DFT results

With DFT-r2SCAN, we obtain for Al3GaInP5 [R3m, No. 160] (+1.2% biaxial strain in the (0001) plane) an out-of-plane strain ε⊥ for the (0001) orientation of -0.585 %. Calculations on TlAgMnSnCl6 [R3] with DFT-PBEsol (remark: doubtful) yield an average electron effective mass of 1.43 m0. Calculations on Zn3BeSe4 [P-43m, No. 215] with PET-MAD-S 1.6 (machine-learned potential) yield a volume per atom of 21.2 Å3/atom. With HSE12s, we obtain for ZnEu [Pnma, No. 62] (on the lattice of EuAg) a net magnetic moment μ of 3.76 μB per atom. With SevenNet-0 (machine-learned potential), we obtain for HHgOF [Pmn21, No. 31] a volume per atom of 12.9 Å3/atom. In the lab, HHgOF (P212121) shows a volume of 12.59 Å³/atom (diffraction). Calculations on Rh2Ta [Cmmm, No. 65] with DFT-r2SCAN yield an E_form of -0.63 eV atom⁻¹. Calculations on GaCo6MgC2 [Fm-3m, No. 225] (+1.5% uniaxial strain along [111]) with PET-OMat-S (machine-learned potential) yield a volume per atom of 10.6 Å3/atom. Calculations on Al3In3As4P2 [Cm, No. 8] with DFT (LDA) (remark: doubtful: it includes the strain energy of another functional's geometry) yield an E_form of -0.35 eV atom⁻¹.